Simulation summary

In the lab, BaMnO3 (P63cm) shows an ordered moment of 1.31 μB (for Mn, at 1.7 K, by neutron diffraction, on a powder). When 4H-BaMnO3 in P63/mmc (-3% biaxial strain in the (11-20) plane) is calculated with PBEsol (remark: not the ground state), the largest spin moment on one atom is 2.327 μB and the mean in-plane stress, positive in tension is -9.681 GPa. We ran LDA on SnPt$_2$Se$_6$ in P$\bar{3}$m1 (+3% biaxial strain in the (0001) plane, other dimensions held) and found that its density of states within about 0.2 eV of the Fermi level is 0.154 states/eV per atom. We ran PBE on InRbCs2F6 in Fm-3m and found that its volume is 23 Å³/atom. We ran LDA on InGa3Se3S in P3m1 (at 4.5 GPa) and found that its volume is 22 Å³/atom. We ran PBE on MoWCO in P3m1 (remark: without LO-TO splitting) and found that its highest zone-center phonon frequency is 789 cm-1. Experimentally, unstrained BPO4 (I-4) has a size of the birefringence of 0.0056 (at 589 nm). Experimentally, unstrained BPO4 (high-cristobalite type, I-4) has a refractive index of 1.597 (at 589 nm, mean index). Experimentally, unstrained BPO4 (tetragonal I-4) has an electronic permittivity of 2.7 (single crystal, in the basal plane, 300 K, FTIR reflectivity). We ran PBEsol on cristobalite-like BPO$_4$ (-0.8% biaxial strain in the (001) plane) and found that its lowest optical phonon at the zone centre (negative if imaginary) is 227.3 cm⁻¹, its mean electronic relative permittivity is 2.649, its long-wavelength refractive index (mean over directions) is 1.628 and its birefringence (extraordinary less ordinary index) is 0.010. We ran MACE-MPA-0 (machine-learned potential) on Zn$_3$SiO$_5$ in P4/nmm and found that its lowest optical phonon at the zone centre (negative if imaginary) is -145.1 cm⁻¹. We ran PBE on YLuTa$_2$O$_8$ in C2 (+1.2% biaxial strain in the (001) plane) and found that its hole mass (harmonic mean over directions) is 1.861 m_e, its energy relative to the unstrained cell is 2.208 meV/atom and its mean in-plane stress, positive in tension is 2.483 GPa. When tetragonal PbTiO3 in P4mm is calculated with HSEsol, the calculated band gap is 2.8 eV. When LaGaIn$_2$O$_6$ in R3 is calculated with PBE, the lowest optical phonon at the zone centre (negative if imaginary) is 113.1 cm⁻¹. We ran PBE on InAlPAs in R3m (+6.75% shear strain between [1-100] and [0001]) and found that its energy relative to the unstrained cell is 10.21 meV/atom and its shear stress is 1.912 GPa. We ran rev-vdW-DF2 on HgZn$_5$STe$_5$ in P3m1 (remark: doubtful: it includes the strain energy of another functional's geometry) and found that its formation energy is -0.4 eV/atom.